DFT results

Formula	Space group	Case	experiment	Functional	Remark	Result
A15 Nb3Ir	-	-	-	DFT (r2SCAN)	-	DOS within ~0.4 eV of EF 0.680 states/eV per atom; max. Γ phonon freq. (computed cell) 300.8 1/cm
Au2 Ge1 Hg1 Te4	I-42m	-	-	r2SCAN+SOC	-	DOS within ~0.2 eV of EF 0.110 states/eV per atom
Ag1 Ti1 Zr1	I4mm	-	-	DFT (r2SCAN)	-	volume 19 A^3/atom
C4 Hf2 Sn1 Ti1	P3m1	-	-	MACE-MPA-0+D3(BJ) (machine-learned potential)	-	Hill shear modulus 37.07 GPa; Hill Young's modulus EH 101.8 GPa; elastic stiffness coefficient c11 236.2 GPa; elastic stiffness coefficient c12 161.1 GPa; elastic stiffness coefficient c13 112.1 GPa; elastic stiffness coefficient c33 116.8 GPa
Al2 As1 Ga2 N3	P3m1	-	-	PET-MAD-S 1.6 (machine-learned potential)	without LO-TO splitting	highest phonon wavenumber at q = 0 (without LO–TO splitting) 705 1/cm
Cs2PbS2O8	R-3m	-	-	DFT (PBEsol)	-	volume 17 A^3/atom
Co1 In1 Ir1 Ti1	F-43m	-	-	SevenNet-l3i5 (machine-learned potential)	-	wavenumber of the lowest-lying optical phonon at the Brillouin zone centre (negative if imaginary) 64.74 1/cm
P1 Pd1 Zn1	F-43m	-	-	rMS-RPBEl	-	DOS within ~0.2 eV of EF 0.431 states/eV per atom; avg. Fermi velocity vF 7.249 10⁵ m/s
Ba2AuIn3	Cm	-1.5% biaxial strain in the (001) plane	-	DFT (PBEsol)	-	volume 29 A^3/atom
O6 Ta2 Zn1	P42/mnm	-	-	AM05	-	hole conductivity effective mass (directional harmonic mean) 1.900 m_0
As1 O2 S1 Y1	P3m1	-	-	hybrid DFT (HSE06)	-	formation energy from the elements -1.9 eV atom⁻¹
Pt3 S1 Se2 Te3	P3m1	[1-100] axis strained uniaxially by +2%	-	HSE06+D3(BJ)	-	strain-induced change in total energy 3.814 meV per atom; uniaxial tensile stress (negative in compression) 2.971 GPa
Ti2VGeSi5	C2	-	-	DFT (PBEsol)	-	θD from elastic constants 720.9 K
F6 In1 Sb1 V1	P3	(0001) biaxial strain, ε = +2%	-	r2SCAN+rVV10	-	wavenumber of the lowest-lying optical phonon at the Brillouin zone centre (negative if imaginary) 72.56 1/cm
Lu1 Na1 O2	P63/mmc	-	-	AM05	-	average electronic part of the relative permittivity 3.680; direction-averaged n(0) 1.918; birefringence Δn (ne − no) -0.259
Au2 In1 Sn1	R3m	-	-	DFT (r2SCAN)	-	calculated energy band gap 0.0 eV
Al1 As2 Ga1	P3m1	+1.5% biaxial strain in (0001), no Poisson relaxation	-	r2SCAN0	-	calculated lowest direct band-gap energy E_dir 2.236 eV
Mg3 Pt1 Si2 Y3	P-62m	-	-	DFT (PBEsol)	-	wavenumber of the lowest-lying optical phonon at the Brillouin zone centre (negative if imaginary) 96.35 1/cm; basal-plane ρe-ph at 300 K 63.87 μΩ cm; phonon resistivity ρph parallel to c at T = 300 K 28.00 μΩ cm; electron-phonon coupling strength λ 0.276; electronic mean free path ℓ at 300 K 6.746 nm
Cu2 S2 Se2 Si1 Zn1	Fmm2	(001) biaxial strain, ε = -1%	-	BLYP	-	volume 21 A^3/atom
Cu2 Ga2 La1 Zr1	P-6m2	-	-	DFT (r2SCAN)	-	DOS within ~0.2 eV of EF 0.917 states/eV per atom; direction-averaged Drude plasma frequency 2.623 eV; ab-plane unscreened plasma frequency 2.881 eV; direction-averaged ρλ 18.38 10⁻¹⁶ Ω m²; resistivity–mean free path product in the basal plane 17.21 10⁻¹⁶ Ω m²; ρ0λ along c 21.25 10⁻¹⁶ Ω m²
Se	C2/c	-	Se (P21/c): volume 29.81 Å³/atom (299 K, diffraction)	rev-vdW-DF2	-	volume 29 A^3/atom
cristobalite-type GeO2	P41212	[100] axis strained uniaxially by +0.75%	unstrained GeO2 (rutile, P42/mnm): optical gap 5.35 eV (direct-allowed transition)	HISS	-	calculated lowest direct band-gap energy E_dir 6.823 eV; strain-induced change in total energy 0.122 meV per atom; uniaxial tensile stress (negative in compression) 0.335 GPa
Sr3Ca2ZnN3Cl3	Cm	-	-	DFT (r2SCAN)	-	Hill shear modulus 34.06 GPa; Hill Young's modulus EH 85.28 GPa; max. Γ phonon freq. (computed cell) 444.8 1/cm; νH 0.252; isotropic aggregate VP 5.194 km s⁻¹; S-wave velocity of the polycrystalline material 2.990 km s⁻¹
S5 Se1 Ti3	Cm	-	-	DFT (r2SCAN)	doubtful: it includes the strain energy of another functional's geometry	formation energy from the elements -1.5 eV atom⁻¹